DFT results

Cd4Hg2SSe5 (P3m1), -0.5% [0001] uniaxial strain
functional: r2SCAN
a-axis length: 4.333 angstrom
lattice constant c: 21.07 angstrom
ρ: 6.194 g cm⁻³
nearest-neighbor distance averaged over all atoms: 2.633 angstrom
minimum distance from Hg to its nearest neighbors: 2.611 angstrom
distance from Hg to its farthest first-shell neighbor: 2.685 angstrom

In2SbCl (R-3m)
functional: PBEsol
a-axis length: 4.420 angstrom
lattice constant c: 20.18 angstrom
ρ: 5.643 g cm⁻³
nearest-neighbor distance averaged over all atoms: 3.015 angstrom

K2CdSe2O6 (R-3m), under biaxial strain of +0.5% in the (0001) plane
functional: PBE
a-axis length: 5.826 angstrom
lattice constant c: 19.33 angstrom
ρ: 3.896 g cm⁻³
nearest-neighbor distance averaged over all atoms: 1.996 angstrom
minimum distance from O to its nearest neighbors: 1.730 angstrom
distance from O to its farthest first-shell neighbor: 1.730 angstrom
lab value: unstrained K2CdSe2O6 (R-3m): a = 5.697, c = 18.949 Å (298 K, diffraction)

Hf2Ti2CN3 (R3m), under biaxial strain of +2% in the (0001) plane
functional: PBE
a-axis length: 3.206 angstrom
lattice constant c: 30.21 angstrom
ρ: 9.386 g cm⁻³
nearest-neighbor distance averaged over all atoms: 2.220 angstrom
minimum distance from C to its nearest neighbors: 2.192 angstrom
distance from C to its farthest first-shell neighbor: 2.274 angstrom

Cu3V2Sb4 (P63/mmc)
functional: PBE
a-axis length: 8.582 angstrom
lattice constant c: 5.300 angstrom

Li6SbFe5O12 (C2)
functional: PBE+U
a-axis length: 5.285 angstrom
b-axis lattice constant: 9.275 angstrom
lattice constant c: 10.48 angstrom
∠(a, c) of the conventional cell: 99.90 °

Ca2SiO4 (P21/c), -1.5% uniaxial strain along [100]
functional: PBEsol
a-axis length: 5.626 angstrom
b-axis lattice constant: 8.242 angstrom
lattice constant c: 9.124 angstrom
ρ: 3.067 g cm⁻³
nearest-neighbor distance averaged over all atoms: 1.826 angstrom
minimum distance from Ca to its nearest neighbors: 2.281 angstrom
lab value: Ca2SiO4 (P21/c): a = 5.505, b = 6.752 Å (synchrotron powder XRD, on the paper's own axes); unstrained Ca2SiO4 (β (larnite), P21/c): density = 3.31 g/cm³ (X-ray density)

In2GaAl2Sb5 (R3m), +0.5% uniaxial strain along [1-100]
functional: PBE
a-axis length: 4.532 angstrom
lattice constant c: 55.37 angstrom
ρ: 4.885 g cm⁻³
nearest-neighbor distance averaged over all atoms: 2.729 angstrom
minimum distance from Ga to its nearest neighbors: 2.691 angstrom
distance from Ga to its farthest first-shell neighbor: 2.747 angstrom

FeNbSe4 (P-6m2), under biaxial strain of +2.4% in the (0001) plane
functional: rev-vdW-DF2
a-axis length: 3.473 angstrom
lattice constant c: 12.09 angstrom
ρ: 6.111 g cm⁻³
nearest-neighbor distance averaged over all atoms: 2.529 angstrom
minimum distance from Fe to its nearest neighbors: 2.446 angstrom
distance from Fe to its farthest first-shell neighbor: 2.446 angstrom

SnMoO4F2 (Pmmm), at 4 GPa
functional: PBE
a-axis length: 3.817 angstrom
b-axis lattice constant: 4.090 angstrom
lattice constant c: 7.771 angstrom
ρ: 4.335 g cm⁻³
nearest-neighbor distance averaged over all atoms: 1.904 angstrom
minimum distance from F to its nearest neighbors: 2.045 angstrom

SnAsBr (P3m1)
functional: r²SCAN+D3(BJ)
a-axis length: 3.990 angstrom
lattice constant c: 6.200 angstrom
ρ: 5.315 g cm⁻³
nearest-neighbor distance averaged over all atoms: 2.761 angstrom

HfPtSe4 (P2/m), under biaxial strain of +1% in the (100) plane
functional: PBE+D3(BJ)
a-axis length: 5.839 angstrom
b-axis lattice constant: 3.778 angstrom
lattice constant c: 6.162 angstrom
ρ: 8.428 g cm⁻³
nearest-neighbor distance averaged over all atoms: 2.578 angstrom
minimum distance from Hf to its nearest neighbors: 2.656 angstrom